Calculated properties

Se (selenium) (R-3), at 1.5 GPa | LC-ωPBE | calculated electronic band gap: 6.88 eV; vs measured: Se (rhombohedral (Se6 rings), R-3) at ambient pressure: band gap = 1.9 eV
TiGa2F8 (C2/m) | evGW@r2SCAN | calculated electronic band gap: 6.89 eV
CsRbMgH4 (Cmcm) | HSE | calculated electronic band gap: 4.07 eV
LiAlTe2 (lithium aluminum telluride) (I-42d), on the lattice of LiGaTe2 | GGA-PBEsol | calculated electronic band gap: 2.23 eV
Cs2PbTe2 (Ibam) | HSE | calculated electronic band gap: 2.10 eV
CuAgBiF8 (Cm), -2.25% uniaxial strain along [100] | GGA-PBEsol | calculated electronic band gap: 0.00 eV
Bi2S2Se (R-3m) | r²SCAN | calculated electronic band gap: 1.08 eV
HfSn3S7Se (R3m) | HSE | calculated electronic band gap: 1.54 eV
chalcopyrite CuGaS2 (I-42d), -2.4% biaxial strain in the (110) plane | HSE | calculated electronic band gap: 2.33 eV; vs measured: unstrained CuGaS2 (chalcopyrite, I-42d): band gap = 2.4 eV (300 K)
Hf2PdN (Cmcm) | HSE | calculated electronic band gap: 0.00 eV
HfNi2Si2 (I4/mmm), +1.5% uniaxial strain along [100] | HSE | calculated electronic band gap: 0.00 eV
GeSiO3 (Pm-3m) | r²SCAN | calculated electronic band gap: 2.83 eV
BaAuGa2 (Cmcm), on the lattice of BaCuGa2 | GGA-PBEsol | calculated electronic band gap: 0.00 eV
ScCu4Sb2 (P4_2/mnm) | MGGAC | calculated electronic band gap: 0.00 eV
TiSiO4 (titanium orthosilicate) (P2_1) | GAM | calculated electronic band gap: 3.60 eV
C9H4BrN3S2 (P2_1/c) | r2SCAN+rVV10 | calculated electronic band gap: 1.69 eV
Y3NiZn2Al3 (P-62m) | MS-B86bl | calculated electronic band gap: 0.00 eV
VHg (P2_1/m) | SCAN+rVV10 | calculated electronic band gap: 0.00 eV
CaLi4P2 (Cmmm) | vdW-DF3-opt1 | calculated electronic band gap: 0.00 eV
NbNi2Al8 (Immm), +4.5% biaxial strain in the (100) plane | HSE | calculated electronic band gap: 0.00 eV
Ba3Y4O9 (R3), +1.2% biaxial strain in the (0001) plane | HSE | calculated electronic band gap: 4.87 eV; vs measured: unstrained Ba3Y4O9 (R3): band gap = 5.59 eV (powder, diffuse reflectance)
CsScSSe (R3m) | DD-PBE0 | calculated electronic band gap: 2.39 eV
LaTlInAsSe4 (P2/m) | HSE | calculated electronic band gap: 0.00 eV
Ge8SiC7 (P3m1), +0.8% biaxial strain in the (0001) plane | DFT-LDA | calculated electronic band gap: 0.00 eV